We ran PBEsol on CuScAlSe2Te2 (C2) and found that its energy of formation is -0.60 eV/atom. We ran PBEsol+D3(BJ) on BaSrO4 (C2/m) (remark: without LO-TO splitting) and found that its top optical phonon is 928 cm-1. We ran r2SCAN+D3(BJ) on C18H12 (C2/c) (at 1.5 GPa) and found that its volume is 8.4 Å³/atom. In the lab, C18H12 (C2/c) at ambient pressure shows a volume of 9.49 Å³/atom (125 K, diffraction). When Cr3Sn (Pm-3n) is calculated with r²SCAN (remark: doubtful), the transverse speed of sound in a polycrystal is 3.296 km/s and the elastic Debye temperature is 462.0 K. We ran SevenNet-0 (machine-learned potential) on MoPd2 (I4/mmm) and found that its energy of formation is -0.16 eV/atom. We ran PET-MAD-S 1.6 (machine-learned potential) on Hf2Zr2N3 (R3m) and found that its lowest optical phonon at the zone centre (negative if imaginary) is 54.64 cm⁻¹. When Hg3ZnTe4 (Amm2) is calculated with PET-MAD-S 1.6 (machine-learned potential), the volume is 33.7 Å³/atom. We ran r²SCAN on HfNi7 (P-6m2) and found that its elastic constant C13 is 144.7 GPa, its elastic constant C33 is 317.8 GPa, its elastic constant C44 is 56.33 GPa, its largest spin moment on one atom is 0.733 μB, its Poisson's ratio (Hill average) is 0.358 and its longitudinal speed of sound in a polycrystal is 5.189 km/s.